Calculated properties

crystal; symmetry; system; theory; result; expt.
ordered Mg0.75Hg0.25Te; I-42m; carriers: electrons; a model fitted to full electron-phonon transport (PBEsol, on bands fitted to HSE06's, with spin-orbit coupling); optimized power factor S²σ for electron doping (directional mean, model calibrated on full matrix elements) 5.0 μW/(cm K²); -
Rb2Zn5Sb4; Cmcm; -; HSE06; mean atomic volume 27.1 Å3/atom; volume = 26.49 Å³/atom (200 K, diffraction)
Na2MgMnF6; P21/c; -; r2SCAN+U; "rigidity modulus 36 GPa; Young's modulus of elasticity 93 GPa"; -
tetragonal PbVO3; -; -; r2SCAN+U; "max. atomic moment 0.71 μ_B; magnetic polarization J 0.00 T; ferromagnetic stabilization energy relative to the lowest competing magnetic order -16 meV per magnetic atom"; -
CdMnS2; P3m1; temperature: 300, mass of: Cd, mass: 200.6; Boltzmann equation in r2SCAN, with Cd's mass set to 200.6; "mean relative phonon linewidth at 300 K (BTE, r2SCAN, one element's mass changed) 1.52 %; relative coherence contribution to the lattice thermal conductivity at 300 K (BTE, r2SCAN, one element's mass changed) 1.30 %; relative weight of four-phonon processes in the scattering of heat-conducting phonons at 300 K after changing the mass of one atomic species (r2SCAN Boltzmann transport) 22.9 %; phonon mean free path at 50% cumulative lattice thermal conductivity at 300 K (BTE, r2SCAN, one element's mass changed) 71.5 nm"; -
ordered Mg0.8Cd0.2S; Cmc21; -; r2SCAN; "ρ_calc 2.65 g cm⁻³; E_hull (compound itself excluded from the hull) 19 meV atom⁻¹; atomization energy per atom 3.75 eV/atom"; -
AlSb; -; temperature: 300; Boltzmann equation in r2SCAN; "mean κ_lat at T = 300 K obtained by solving the phonon Boltzmann equation with r2SCAN force constants 61.50 W m-1 K-1; lattice thermal conductivity along the least conductive direction at 300 K (BTE, r2SCAN) 61.50 W m-1 K-1; κ_L anisotropy (max/min) at 300 K from the r²SCAN phonon BTE 1.00; average relative linewidth ⟨Γ/ω⟩ at 300 K from the r2SCAN phonon Boltzmann equation 0.17 %; r2SCAN BTE coherent share of κ_lat at 300 K 0.41 %"; thermal conductivity = 57 W/(m K) (zincblende, 298 K)
Mg2SbN3; Imm2; -; r2SCAN; E_form -0.49 eV/atom; -
La2AgAuO6; C2/m; -; r2SCAN; "rigidity modulus 37 GPa; Young's modulus of elasticity 101 GPa"; -
SrGeO3; Pm-3m; temperature: 300, grain: 20; Boltzmann equation in PET-MAD, on a structure that the potential relaxed and DFT didn't; "coherence fraction κ_C/κ_L at 300 K (MLIP, BTE) 4.81 %; relative contribution of four-phonon processes to the scattering of heat-carrying modes at 300 K, from the Boltzmann transport equation with a machine-learned potential 10.9 %; Λ_50 at 300 K (phonon BTE, MLIP) 13.3 nm; κ_L along a at 300 K (MLIP, BTE) 11.21 W m-1 K-1; lattice contribution to the thermal conductivity along b at 300 K (Boltzmann transport, ML interatomic potential) 11.21 W m-1 K-1; phonon thermal conductivity along the c axis at 300 K from the BTE with an ML potential 11.21 W m-1 K-1"; -
KCOF3; P-3m1; -; HSE06; calculated direct band gap 8.18 eV; -
W2Si2AsP5; P3m1; -; HSE06; calculated direct band gap 0.89 eV; -